In the lab, ZnAs2 (P21/c) shows a formation enthalpy of -10 kcal/mol (298 K).
Q: What does r2SCAN+rVV10 give for ZnAs₂ (zinc diarsenide) (C222₁, orthorhombic)?
A: The formation enthalpy is -0.15 eV/atom.

Task: estimate the DFT-r2SCAN result for Ga₄CrVHf (P4/nmm, tetragonal).
Answer: formation enthalpy -0.33 eV/atom

As measured, TiO2 (phase not stated) has a formation enthalpy of -944.7 kJ/mol (298 K).
Task: estimate the rev-vdW-DF2 result for TiO₂ (titania) (Pmmn, orthorhombic).
Answer: formation enthalpy -3.17 eV/atom

Q: What does DFT (LDA) give for Ti3Nb2Ge3 (P63/mcm)?
A: The formation enthalpy is -0.65 eV/atom.

Task: estimate the DFT-PBEsol result for ZnCuNi₃Tb (R3m, rhombohedral).
Answer: formation enthalpy -0.35 eV/atom

Measurements on ZnWO4 (P2/c) find a formation enthalpy of -1231 kJ/mol (298 K, Kubaschewski's thermochemical tables).
Task: estimate the r2SCAN+rVV10 result for ZnWO4 (P2/c).
Answer: formation enthalpy -2.18 eV/atom

Task: estimate the DFT-r2SCAN result for Ra2YTaO6 (Fm-3m).
Answer: formation enthalpy -3.41 eV/atom

Task: estimate the r2SCAN+rVV10 result for HgCuCl₃ (C2/c, monoclinic).
Answer: formation enthalpy -0.74 eV/atom

Q: What does DFT-r2SCAN give for Na₃CsO₂ (R3m, rhombohedral)?
A: The formation enthalpy is -1.24 eV/atom.

Task: estimate the DFT-r2SCAN result for MoDy₂SiO₈ (I4̄m2, tetragonal).
Answer: formation enthalpy -3.16 eV/atom

Q: What does DFT-r2SCAN give for LiSi₂As₃ (Cc, monoclinic)?
A: The formation enthalpy is -0.27 eV/atom.

Task: estimate the r2SCAN+rVV10 result for Al₄Te₃S₃ (Cm, monoclinic).
Answer: formation enthalpy -0.88 eV/atom

Task: estimate the DFT-r2SCAN result for Hg₃Cu₂Ni₂Ti₄ (I4/mmm, tetragonal).
Answer: formation enthalpy -0.13 eV/atom

Task: estimate the DFT-r2SCAN result for Nb3C2S2 (P-3m1).
Answer: formation enthalpy -0.87 eV/atom

Task: estimate the r2SCAN+rVV10 result for Bi₃Ba (Pm3̄m, cubic).
Answer: formation enthalpy -0.56 eV/atom

Task: estimate the DFT-r2SCAN result for Rb₂ZrO₃ (rubidium zirconate) (Cmce, orthorhombic).
Answer: formation enthalpy -2.57 eV/atom

Q: What does r2SCAN+rVV10 give for Te₅O₁₂F₆ (P3̄, trigonal)?
A: The formation enthalpy is -1.38 eV/atom.

Task: estimate the r2SCAN+rVV10 result for Pb₂OS (P4/nmm, tetragonal).
Answer: formation enthalpy -0.91 eV/atom

Q: What does r2SCAN+rVV10 give for ZnPbTeO₆ (P312, trigonal)?
A: The formation enthalpy is -1.22 eV/atom.

Task: estimate the r2SCAN+rVV10 result for SrAlH4I (P-1).
Answer: formation enthalpy -0.61 eV/atom

Q: What does DFT-r2SCAN give for BaZnO₂ (barium zincate) (P3₁21, trigonal)?
A: The formation enthalpy is -2.26 eV/atom.

Q: What does DFT-r2SCAN give for Heusler AlHfPd₂?
A: The formation enthalpy is -0.83 eV/atom.

In the lab, ThGa2 (I41/amd) shows a formation enthalpy of -165.3 kJ/mol, or -0.5711 eV/atom (298.15 K, high-temperature gallium solution calorimetry).
Task: estimate the DFT-PBE result for ThGa2 (P4/nmm).
Answer: formation enthalpy -0.43 eV/atom

Task: estimate the vdW-DF-cx result for SrTl₂F₄ (I4/mmm, tetragonal).
Answer: formation enthalpy -2.69 eV/atom

Task: estimate the DFT-r2SCAN result for Cu₇Sc₂Sr (R3̄m, rhombohedral).
Answer: formation enthalpy -0.08 eV/atom

Task: estimate the vdW-DF3-opt2 result for ZnPb₂Si₂O₇ (P4̄2₁m, tetragonal).
Answer: formation enthalpy -2.20 eV/atom

Task: estimate the DFT-r2SCAN result for Pt₅Ti₃ (Ibam, orthorhombic).
Answer: formation enthalpy -1.02 eV/atom

Task: estimate the r2SCAN+rVV10 result for Cu₄CsSb₂ (P6₃/mmc, hexagonal).
Answer: formation enthalpy -0.16 eV/atom

Q: What does DFT-r2SCAN give for Zn₂IrNi₂ (C2/m, monoclinic)?
A: The formation enthalpy is -0.12 eV/atom.

Q: What does DFT-r2SCAN give for LaRbO₂ (R3̄m, rhombohedral)?
A: The formation enthalpy is -2.83 eV/atom.

Task: estimate the r2SCAN+rVV10 result for AlCs₃Te₃ (P2₁/c, monoclinic).
Answer: formation enthalpy -1.18 eV/atom

Task: estimate the DFT-r2SCAN result for O1-cobalt dioxide.
Answer: formation enthalpy -1.00 eV/atom